poyarkovite (Hg3OCl): theory against experiment

### Volume
| source | value | notes |
|---|---|---|
| r2SCAN | 23.32 Å³/atom | calculated |
| experiment | 22.50 Å³/atom | diffraction |

### Density
| source | value | notes |
|---|---|---|
| r2SCAN | 9.3 g/cm³ | calculated |
| experiment | 9.5 g/cm³ | poyarkovite, natural mineral specimen, specific gravity |